Simulation summary

At the PET-OMat-S (machine-learned potential) level, WIrO6 [P4/mmm] (+2.4% uniaxial strain along [001]) shows a strain energy Es of 12.46 meV/atom and a uniaxial stress (+ tensile, − compressive) of 11.35 GPa.
According to HSE06 hybrid DFT, a nanosheet of WMoS₄ has a calculated electronic band gap of 2.33 eV.
At the PET-OMAD-S (machine-learned potential) level, In2GaPSb2 [I-4m2] (+2% uniaxial strain along [001]) shows a volume per atom of 29.5 Å^3/atom.
According to DFT (PBE), Tl3NbSe4 [I-43m] (on the lattice of Tl3VSe4) has a CBM effective mass of 1.20 m0.
At the DFT (PBE) level, ZrTiS₄ [P-4m2] shows a calculated smallest valence-to-conduction band gap at the same k-point of 0.339 eV.
According to DFT (PBE), Fe₂CoPd [I4/mmm] has a density ρ of 9.084 g/cm3, an average nearest-neighbor distance ⟨dNN⟩ of 2.602 Å, an a-axis lattice constant of 3.741 Å, a c lattice constant of 7.236 Å and a mean bond length between the Pd site and its 12 nearest neighbours of 2.617 Å.
At the r2SCAN meta-GGA level, TiGeN₂O [Cc] (+1.5% shear strain between [001] and [100]) shows an average nearest-neighbor distance ⟨dNN⟩ of 1.801 Å, a shortest O–neighbor distance in the first coordination shell of 1.766 Å and a maximum first-shell bond length around oxygen of 1.808 Å.
At the vdW-DF-cx level, infinite-layer CaCoO₂ [P4/mmm] shows a volume per atom of 11.2 Å^3/atom.
According to DFT (PBE), Na₂PtO₂ [Immm] (+1.5% uniaxial strain along [001]) has a lowest zone-center optical phonon frequency (negative if imaginary) of 113.6 1/cm, an average high-frequency dielectric constant of 4.422 and a directionally averaged long-wavelength refractive index of 2.103.
According to DFT (PBE), ZrGeO₄ [P2/c] (remark: without LO-TO splitting) has a highest Γ-point phonon frequency of 805 1/cm. Experimentally, ZrGeO4 (I41/a) has a highest zone-centre phonon of 802 cm⁻¹ (powder, Raman spectroscopy).
At the DFT (PBEsol) level, V₂RuFe [P4/mmm] shows a N(E) within ~0.2 eV of EF of 1.238 states/eV per atom, a mean magnitude of the group velocity on the Fermi surface of 2.239 10⁵ m/s, a spin polarisation of the electronic states near the Fermi level of 43.70 % and a largest atomic spin magnetic moment of 1.299 μ_B.
At the PW91 level, Ni2TeO6 [P42/mnm] (remark: doubtful: it includes the strain energy of another functional's geometry) shows a formation energy of -0.85 eV per atom.
At the PET-OMat-S (machine-learned potential) level, Ag3Zn3Si2 [Pmm2] (remark: doubtful: it relaxed to a cell whose proportions differ from the given one's by over 8%) shows a formation energy of 0.17 eV per atom.
At the DFT (PBEsol) level, Cu₄AlGa₃O₈ [P-3m1] shows a calculated smallest valence-to-conduction band gap at the same k-point of 1.820 eV.
According to r2SCAN meta-GGA, Zr₂TiSe₆ [P-3m1] (remark: doubtful: the gap is so narrow that the bands may be crossed or inverted) has a calculated electronic band gap of 0.11 eV.
At the SevenNet-0 (machine-learned potential) level, TaCoNiSi2 [I-4m2] (remark: doubtful: it relaxed to a cell whose proportions differ from the given one's by over 8%) shows a lowest zone-center optical phonon frequency (negative if imaginary) of 81.00 1/cm.